Computed values

TM gives cubic CoPtSi (F-43m) (at the lattice parameters of PtPdSi) a net moment of 0.01 μB/atom.

HSEsol predicts that cubic CMo3N3Ti (Pm-3m) has a density of states within about 0.2 eV of the Fermi level of 0.446 states/eV per atom.

r²SCAN predicts that orthorhombic AgAl3 (Pmmm) has a density of states within about 0.2 eV of the Fermi level of 0.308 states/eV per atom, a Drude plasma energy (mean over directions) of 9.543 eV and a resistivity times mean free path, ρλ (mean over directions) of 7.553 10⁻¹⁶ Ω m².

LDA predicts that hexagonal OSrTeZn (P63mc) (under biaxial strain of -1.5% in the (10-10) plane) has a calculated smallest direct gap of 1.745 eV.

r²SCAN predicts that orthorhombic HfSSe (Pnma) has an energy of formation of -1.56 eV/atom.

HSE06 predicts that YFe2P2 (I4/mmm) has a calculated band gap of 0.00 eV.

r2SCAN+D3(BJ)-ATM gives orthorhombic AgBF4 (Cmcm) (remark: doubtful) a hole mass (harmonic mean over directions) of 5.039 m_e.

EAM (force field) predicts that Fe7Pt (Im-3m) has a longitudinal speed of sound in a polycrystal of 5.533 km/s, a transverse speed of sound in a polycrystal of 2.884 km/s and an elastic Debye temperature of 425.3 K.

r2SCAN+D3(BJ) gives trigonal Sn2Te6Ti (P-31m) an energy of formation of -0.32 eV/atom.

BLYP gives orthorhombic Rh5Sn (Cmmm) a density of states within about 0.4 eV of the Fermi level of 1.417 states/eV per atom.

PBEsol gives tetragonal AlGaO4Pb (P4/nbm) a static permittivity of 31.7.

HSE06 predicts that Zn3Al3Sb2AsSe3 (Cm) has a mean distance from As to its 4 nearest neighbours of 2.449 Å and a mean distance from Sb to its 4 nearest neighbours of 2.613 Å.

rVV10 predicts that hexagonal Se2SnZn (P63mc) has a volume of 27.8 Å³/atom.

r²SCAN predicts that tetragonal Au2BaO4 (I41/a) (-1.2% axial strain in the [001] direction) has a lattice constant a of 6.508 Å, a lattice constant c of 10.15 Å, a density of 9.201 g/cm³, a mean distance to the nearest neighbour of 2.107 Å, a shortest distance from Ba to its first shell of neighbours of 2.744 Å and a longest distance from Ba to its first shell of neighbours of 2.789 Å. Experimentally, unstrained Au2BaO4 (I41/a) has a = 6.43 Å (single crystal, single-crystal X-ray diffraction).

PBEsol gives 1T-PdSe2 a volume of 19.2 Å³/atom. Measurements on PdSe2 (Pbca) find a volume of 21.20 Å³/atom (diffraction).

PET-OMat-S+D3(BJ) (machine-learned potential) predicts that C2INO (P-1) has a lowest optical phonon at the zone centre (negative if imaginary) of 51.23 cm⁻¹.